Computed values

Calculations on orthorhombic Fe1 Ru6 V5 (Cmmm) with r2SCAN yield an atomic volume of 13.4 Å^3/atom.

With r2SCAN+rVV10, we obtain for orthorhombic Mg1 Po2 Rb2 (Ibam) an atomic volume of 42.8 Å^3/atom.

With r2SCAN, we obtain for rhombohedral Au1 B1 Pt2 (R-3m) an atomic volume of 14.5 Å^3/atom.

With r2SCAN, we obtain for monoclinic Al1 Co5 (C2/m) an atomic volume of 11.3 Å^3/atom.

Calculations on tetragonal Pd4 Sc3 Y1 (P4/mmm) with r2SCAN yield an atomic volume of 18.8 Å^3/atom.

With r2SCAN, we obtain for orthorhombic Au1 Sc1 Zn1 Zr1 (Pmm2) an atomic volume of 19.0 Å^3/atom.

Calculations on monoclinic Fe2 Pd8 Ta1 (C2/m) with r2SCAN yield an atomic volume of 14.7 Å^3/atom.

With r2SCAN+rVV10, we obtain for orthorhombic Bi2 Ir1 (Pnnm) an atomic volume of 25.0 Å^3/atom.

Measurements on In2 Se4 Zn1 (I-4) find a volume of 26.60 Å³/atom (diffraction). Calculations on cubic In2 Se4 Zn1 (Fd-3m) with r2SCAN+rVV10 yield an atomic volume of 24.6 Å^3/atom.

With r2SCAN, we obtain for TiNbFeCo (F-43m) an atomic volume of 13.9 Å^3/atom.

With r2SCAN+rVV10, we obtain for rhombohedral Ac1 Cr4 Se8 (R-3m) an atomic volume of 25.1 Å^3/atom.

With r2SCAN, we obtain for orthorhombic Ce1 Eu1 Ni2 Sn4 (Amm2) an atomic volume of 23.2 Å^3/atom.

With r2SCAN+rVV10, we obtain for orthorhombic Bi2 Ca1 Cd1 K2 (Ibam) an atomic volume of 36.3 Å^3/atom.

Calculations on BaSrGe2 (Pmc21) with r2SCAN yield an atomic volume of 30.8 Å^3/atom.

Calculations on NaVO(AsO4) (P21/c) with r2SCAN+U yield an atomic volume of 11.8 Å^3/atom.

Calculations on MgGeSe2 (P-3m1) with r2SCAN yield an atomic volume of 22.0 Å^3/atom.

With r2SCAN, we obtain for hexagonal ordered Mg7Ga0.5Al0.5 (P-6m2) an atomic volume of 21.5 Å^3/atom.

In experiments on Hg2 Sr1 (Imma), the volume is 26.81 Å³/atom (diffraction). Calculations on orthorhombic Hg2 Sr1 (Imma) with r2SCAN yield an atomic volume of 28.5 Å^3/atom.

With r2SCAN, we obtain for monoclinic Cu1 Li1 O4 Sn1 (C2/m) an atomic volume of 11.3 Å^3/atom.

With r2SCAN+rVV10, we obtain for tetragonal Bi2 Cu2 O4 Sr1 Te2 (I4/mmm) an atomic volume of 19.5 Å^3/atom.

With r2SCAN+rVV10, we obtain for trigonal Bi2 Fr3 La1 O6 (P-3m1) an atomic volume of 24.4 Å^3/atom.

With r2SCAN, we obtain for monoclinic O6 Sr2 U1 Zn1 (P2_1/c) an atomic volume of 13.8 Å^3/atom.

With r2SCAN+rVV10, we obtain for hexagonal Ag1 K5 P2 (P6_3/mmc) an atomic volume of 32.0 Å^3/atom.

Calculations on tetragonal Fe2 Ir1 Pt1 (P4/mmm) with r2SCAN yield an atomic volume of 13.6 Å^3/atom.

With r2SCAN+rVV10, we obtain for hexagonal Bi2 Y6 Zn1 (P-62m) an atomic volume of 28.6 Å^3/atom.

Calculations on Na2PdIrF8 (P-1) with r2SCAN yield an atomic volume of 14.0 Å^3/atom.

Calculations on Ca2Ag4InGa3 (P-4m2) with r2SCAN yield an atomic volume of 21.4 Å^3/atom.

With r2SCAN, we obtain for orthorhombic Cu1 Ge4 La2 Rh1 (Amm2) an atomic volume of 20.4 Å^3/atom.

With r2SCAN, we obtain for orthorhombic Ca1 N2 Sn3 Sr6 (Cmmm) an atomic volume of 28.4 Å^3/atom.

With r2SCAN, we obtain for cubic Rh3 Sn1 (Pm-3m) an atomic volume of 15.1 Å^3/atom.

Calculations on tetragonal Pt7 Ti1 (I4/mmm) with r2SCAN yield an atomic volume of 15.2 Å^3/atom.

With r2SCAN, we obtain for tetragonal Co6 Ga1 Ti1 (P4/mmm) an atomic volume of 11.6 Å^3/atom.